Simulation summary

At the PBE level, phenacite-type Ge3N4(0001) (4.6 Å film) shows an EA of 5.58 eV. At the PBE level, monoclinic ordered In0.5Ga0.5As in Cm, no. 8 (remark: doubtful: it includes the strain energy of another functional's geometry) shows a formation enthalpy of -0.28 eV/atom. According to PBE, orthorhombic NiPtV(010) in Imm2, no. 44 (5.5 Å film) has an E_surf of 2.76 J/m². At the r2SCAN level, the (110) surface of HfSiO4 in F-43m (8.7 Å film) (remark: doubtful: it includes the strain energy of another functional's geometry) shows an E_surf of 1.67 J/m². According to PBEsol, a Cd-for-Pd substitution (11-fold site) in orthorhombic Pd3Pt3GeSi2 in Amm2, no. 38 (16.7% Cd) has an a of 3.449 Å, a unit-cell parameter b of 11.50 Å, a lattice constant c of 6.675 Å, a mean distance between the dopant and its 11 nearest neighbours of 2.821 Å and a volumetric strain based on volume per atom of 1.782 %. In the lab, NiBaS2 (P4/nmm) shows a volume of 21.82 Å³/atom (diffraction). According to PET-OMat-S (machine-learned potential), tetragonal NiBaS2 in P4/nmm, no. 129 has a cell volume per atom of 22.0 Å^3/atom. Experiment gives AlSb (zincblende, F-43m) an electron affinity of 3.64 eV (298 K). At the HSE06@PBE level, the (10-10) surface of wurtzite AlSb in P63mc (15.2 Å film) shows an EA of 3.58 eV. At the r2SCAN+D4 level, rhombohedral MgS2(11-20) in R-3m, no. 166 (4.0 Å film) shows an ionization potential of 5.91 eV.